Simulation summary

When K2O2 [Cmce, no. 64] is calculated with PBEsol, the V/N is 18.5 Å^3/atom. Measurements on K2O2 (Cmce) find a volume of 19.10 Å³/atom (diffraction).

When HfAu [P4/nmm, no. 129] is calculated with r2SCAN, the V/N is 19.2 Å^3/atom.

When zinc-blende BeSe is calculated with rev-vdW-DF2, the V/N is 17.2 Å^3/atom.

We ran revPBE on Rb3Nb2AsSe11 [Cc, no. 9] and found that its V/N is 35.5 Å^3/atom. When Rb3Nb2AsSe11 (Cc) is measured, the volume is 29.12 Å³/atom (diffraction).

When ilmenite-type NiTiO3 is calculated with PBEsol, the V/N is 9.8 Å^3/atom. Experiment gives NiTiO3 (R-3) a volume of 10.11 Å³/atom (diffraction).

When Li2In2GeS6 [Cc] is calculated with vdW-DF2, the V/N is 24.7 Å^3/atom. Experiment gives Li2In2GeS6 (Cc) a volume of 22.29 Å³/atom (296 K, diffraction).

We ran MS2 on CaCl2-type CaBr2 and found that its V/N is 33.1 Å^3/atom. In experiments on it, the volume is 32.74 Å³/atom (diffraction).

We ran optB86b-vdW on BaMgF4 [Cmc2_1, no. 36] and found that its V/N is 14.6 Å^3/atom. As measured, it has a volume of 14.44 Å³/atom (100 K, diffraction).

We ran r2SCAN on tetragonal AgGaS2 and found that its V/N is 21.5 Å^3/atom. Experimentally, it has a volume of 21.30 Å³/atom (diffraction).

We ran optB88-vdW on BaZnOS [Cmcm, no. 63] and found that its V/N is 19.6 Å^3/atom. Experiment gives it a volume of 19.47 Å³/atom (240 K, diffraction).

When chalcopyrite AgAlS2 is calculated with SCAN, the V/N is 21.0 Å^3/atom. As measured, it has a volume of 20.80 Å³/atom (diffraction).

We ran HSE06 on orthorhombic GeS [Pnma, no. 62] and found that its V/N is 21.8 Å^3/atom. In experiments on it, the volume is 20.48 Å³/atom (diffraction).

We ran revPBE on LiNiPO4 [Pnma, no. 62] and found that its V/N is 10.4 Å^3/atom. Measurements on it find a volume of 9.81 Å³/atom (diffraction).

When CsInTe2 [C2/c, no. 15] is calculated with optB86b-vdW, the V/N is 43.0 Å^3/atom. Experiment gives it a volume of 42.56 Å³/atom (293 K, diffraction).

When CdI2-type SnSe2 is calculated with PBEsol, the V/N is 25.9 Å^3/atom. When it is measured, the volume is 25.74 Å³/atom (diffraction).

When Y5Sn3 [P63/mcm] is calculated with BLYP, the V/N is 29.8 Å^3/atom. As measured, it has a volume of 28.03 Å³/atom (diffraction).

When chlorargyrite (AgCl) is calculated with PET-OMat (a learned potential that was trained on PBE), at its own relaxed structure and not DFT's, the V/N is 22.0 Å^3/atom. Experiment gives it a volume of 21.33 Å³/atom (diffraction).

When KSb [P21/c] is calculated with r²SCAN+D4, the V/N is 37.9 Å^3/atom. Experimentally, it has a volume of 37.39 Å³/atom (diffraction).

When Na2Ti6O13 [C2/m, no. 12] is calculated with PBEsol, the V/N is 12.1 Å^3/atom. As measured, Na2Ti6O13 (C2/m) has a volume of 12.20 Å³/atom (diffraction).

We ran PBE on BaTi4O9 [Pmmn, no. 59] and found that its V/N is 12.8 Å^3/atom.

When EuZn2P2 [P-3m1, no. 164] is calculated with HSEsol, the V/N is 19.6 Å^3/atom.

When half-Heusler HfCoSb [F-43m] is calculated with PBE+D3, the V/N is 18.1 Å^3/atom.

We ran AM05 on rock-salt YbS and found that its V/N is 20.5 Å^3/atom. In experiments on it, the volume is 22.87 Å³/atom (diffraction).

When GdScS3 [Pnma, no. 62] is calculated with HSEsol, the V/N is 20.9 Å^3/atom. In the lab, it shows a volume of 21.24 Å³/atom (diffraction).